Simulation summary

MgS2 (R-3m, no. 166), under +3% shear between [0001] and [1-100] / PET-OMAD-S (machine-learned potential) / E(ε) − E(0): 1.451 meV/atom / shear stress component: 0.774 GPa
CuAlTi2O6 (R3) / PBE (remark: doubtful) / electron band mass: 3.23 m_0
CGe3 (P3m1, no. 156) / PBE+D3(BJ) / C33: 227.3 GPa / C44: 51.65 GPa
cubic perovskite strontium cobaltate (Pm-3m, no. 221), non-spin-polarized / MS2 / volume: 10.8 Å^3/atom; vs experiment: SrCoO3 (Pm-3m): volume 11.23 Å³/atom (diffraction)
fluorite-type nickel disilicide, P = 16 GPa / PET-MAD-S 1.6 (machine-learned potential) / volume: 11.9 Å^3/atom; vs experiment: NiSi2 (Fm-3m) at ambient pressure: volume 13.17 Å³/atom (diffraction)
LuTa3O9 (P21/m), -2.25% biaxial strain in the (100) plane / r2SCAN / calculated direct band gap: 4.128 eV
AgInO (Cmme, no. 67) / PBE+D3 / formation energy from the elements: -0.32 eV/atom
AlAs3B2 (Imm2, no. 44) / vdW-DF (remark: doubtful) / electron band mass: 0.39 m_0
magnesium germanium nitride (R-3m, no. 166), uniaxial strain ε = +0.8% along [0001] / PBE+D3+SOC / calculated electronic band gap: 2.12 eV; vs experiment: MgGeN2 (Pna21): band gap 4.28 eV (film, optical transmittance)
CoMnNi6 (P4/mmm, no. 123) / r2SCAN / electronic density of states near the Fermi level (within about 0.2 eV): 0.691 states/eV per atom / spin polarisation of the electronic states near the Fermi level: -56.50 % / largest local spin magnetic moment μ_spin: 3.613 μB
AlInO3 (R3, no. 146), (0001)-plane biaxial strain: -1.5%, cell clamped out of plane / PBEsol (remark: doubtful) / E(ε) − E(0): 7.614 meV/atom
Hf2In2O7 (C2/m, no. 12) / vdW-DF-cx / electron band mass: 0.47 m_0
BiCuSe2 (R3m, no. 160) / PET-OMat-S (machine-learned potential) (remark: without LO-TO splitting) / top zone-centre optical mode: 176 cm⁻¹
HfO6Pb2Zr (P4/mmm, no. 123) / AM05 (remark: doubtful) / electron band mass: 0.26 m_0
GeO2Sn (P4mm, no. 99) / PBEsol / electron band mass: 0.25 m_0
Ga2Al2AsP3 (Fmm2), +1% uniaxial strain along [010] / HSE06@PBE / calculated direct band gap: 2.176 eV
lithium scandium oxide (R-3m, no. 166) / PBEsol / ρ_calc: 3.473 g cm⁻³ / average nearest-neighbor distance ⟨dNN⟩: 2.132 Å / unit cell dimension a: 3.087 Å / unit-cell parameter c: 14.59 Å / average nearest-neighbor distance at the 4-coordinate Sc site: 2.106 Å
hematite (iron sesquioxide) / LAK (remark: doubtful: the run may have ended in a false, metastable or unconverged electronic or spin state) / largest local spin magnetic moment μ_spin: 4.071 μB; vs experiment: ordered moment 5 μB (α, corundum, for Fe)
Lu2O6ScY (R32, no. 155) / MACE-MPA-0 (machine-learned potential) / lowest optical-branch frequency at the BZ center (negative for an imaginary mode): -226.5 cm⁻¹
CoPt3Si4 (Pm), +0.5% biaxial strain in the (001) plane / PBEsol / electronic density of states near the Fermi level (within about 0.2 eV): 0.264 states/eV per atom / E(ε) − E(0): 0.728 meV/atom / average in-plane normal stress (+ tensile, − compressive): 1.669 GPa
Cu (Fm-3m) / PET-MAD-S 1.6 (machine-learned potential) / G_VRH: 44.26 GPa / Hill Young's modulus EH: 119.4 GPa / C11: 164.2 GPa / C12: 115.8 GPa / C44: 66.27 GPa / Poisson's ratio (Hill): 0.349; vs experiment: shear modulus 48.3 GPa (fcc), Young's modulus 120 GPa (293 K, soft), C11 167 GPa (fcc, 300 K, electromagnetic acoustic resonance), C12 124.9 GPa (single crystal, extrapolated to 0 K), C44 75.4 GPa (cubic, single crystal, 298 K), Poisson's ratio 0.35 (fcc)
NiAs-type vanadium monophosphide / PBEsol / ρ_calc: 5.233 g cm⁻³ / average nearest-neighbor distance ⟨dNN⟩: 2.376 Å / unit cell dimension a: 3.095 Å / unit-cell parameter c: 6.268 Å / average nearest-neighbor distance at the 6-coordinate P site: 2.377 Å; vs experiment: density 4.7 g/cm³ (hexagonal), a = 3.18, c = 6.22 Å (NiAs type)
fcc titanium / EAM (force field) / bulk modulus K: 98 GPa; vs experiment: Ti (α (hcp), P63/mmc): bulk modulus 105.1 GPa
Pt2RuSi8Ti (Cmmm, no. 65), P = 12 GPa / PBEsol / volume: 14.4 Å^3/atom